First-principles data

Crystal, Symmetry, System, observed, Theory, Remark, Result
rock-salt zirconium(III) nitride, Fm3̄m, "(110) surface plane, 13.0 Å thick", ZrN (Fm-3m): work function = 3.9 eV, GGA-PBE, -, work function 2.92 eV
aluminum gallium phosphide (AlGaP₂), P4̄m2, -, -, GGA-PBE, -, lattice constant a 3.892 Å; lattice constant c 16.52 Å
gallium aluminum arsenide (GaAl₄As₅), Imm2, "neutral gallium interstitial (Gaᵢ), 30-atom supercell, referenced to the pure elements", -, PET-OMat-S (machine-learned potential), -, formation energy 2.44 eV
palladium tantalum niobium sulfide (PdTaNbS₆), Cm, -, -, PBE+D3(BJ), -, mean spacing of the layers 5.680 Å
Al₅P₃Sb₂, R3m, "(112̄0) surface plane, 6.1 Å thick", -, GGA-PBE, -, ionization potential 5.09 eV
C54 titanium disilicide, Fddd, "(001) surface plane, 10.6 Å thick", TiSi2 (Fddd): work function = 4 eV (approximate mid-value of reported values), AM05, -, work function 3.46 eV
Ag, Fm-3m, -, "plasma energy = 9 eV (approximate, Drude plasma energy)", LAK, -, "density of states within about 0.4 eV of the Fermi level 0.287 states/eV per atom; Drude plasma energy (mean over directions) 8.963 eV; resistivity times mean free path, ρλ (mean over directions) 9.071 10⁻¹⁶ Ω m²"
magnesium zinc oxide (Mg₃ZnO₄), R3̄m, "(112̄0) surface plane, 7.5 Å thick", -, GGA-PBEsol, -, electron affinity 3.33 eV
ReFe3, -, "(0001) film, about 10 Å thick ({0001} on the underlying hexagonal axes), with Ru for the outermost Fe", -, r²SCAN, doubtful, work function 5.26 eV
Mg₅Se₂Te₃, C2/m, "neutral vacant tellurium site (Va(Te)) (site 2 of 2), 40-atom supercell, referenced to the pure elements", -, r²SCAN, -, formation energy 3.59 eV
gallium aluminum oxide (GaAlO₃), R3̄, "mercury substituting for gallium (Hg(Ga)), 1 in every 8 substituted", -, GGA-PBE, -, calculated gap between filled and empty levels 0.000 eV
tetragonal platinous sulfide, -, "(101) surface plane, 15.1 Å thick", -, r²SCAN, -, mean distance to the nearest neighbour 2.290 Å; distance between the film's outermost nuclei 13.49 Å; shortest distance between two atoms 2.226 Å
GaAlN2, R3m, "(11-20) surface, 9.4 Å film", -, optB86b-vdW, -, electron affinity 3.79 eV
nitratine (nitrate of soda), -, "silicon substituting for nitrogen (Si(N)), 1 in every 6 substituted", -, r²SCAN, -, calculated widest gap near the Fermi level 3.478 eV; calculated gap between filled and empty levels 0.149 eV
W-Co-Ni compound W₂CoNi, Pmmm, -, -, AM05, -, calculated band gap 0.00 eV
PbSn₅S₄Se₂, Amm2, -, -, GGA-PBE, doubtful: the cell and its end members may not have kept one structure, energy of mixing from Pb3S2Se and Sn3S2Se in the I4/mmm structure -0.125 meV/atom
Nb6AlIn, Pm-3, "Ta substituting for Nb, 8.33% Ta", -, GGA-PBE, -, density of states within about 0.4 eV of the Fermi level 1.263 states/eV per atom
Pt-Ni compound PtNi₃, C2/c, -, -, LDA, -, calculated band gap 0.00 eV
palladium nickel gallium arsenide (PdNiGaAs), Pmn2₁, "(100) surface plane, 3.5 Å thick", -, r²SCAN, -, mean distance to the nearest neighbour 2.298 Å; distance between the film's outermost nuclei 2.454 Å; shortest distance between two atoms 2.239 Å
YSc2AlN4, R3m, "(11-20) surface, 4.8 Å film", -, GGA-PBE, -, surface energy 2.18 J/m²
AlInPAs, P3m1, "neutral indium antisite on the phosphorus site (In(P)) (next to 4 In), 36 atoms/cell", -, r²SCAN, -, mean outward shift of the defect site's first shell of neighbours 0.180 Å; largest shift of a host atom 0.294 Å
beta-trisilicon tetranitride, -, "neutral vacant silicon site (Va(Si)), in the silicon-rich limit, using a cell of 28 atoms", -, SevenNet-0 (machine-learned potential), -, formation energy 10.90 eV
zinc-blende indium monoantimonide, -, -, volume = 34.12 Å³/atom (diffraction), PET-OMAD-S (machine-learned potential), -, volume 34.6 Å³ per atom
Pt-Cu-Al compound Pt₃CuAl₄, R3, "lithium substituting for copper (Li(Cu)), 1 in every 4 substituted", -, GGA-PBEsol, -, substitution energy -0.28 eV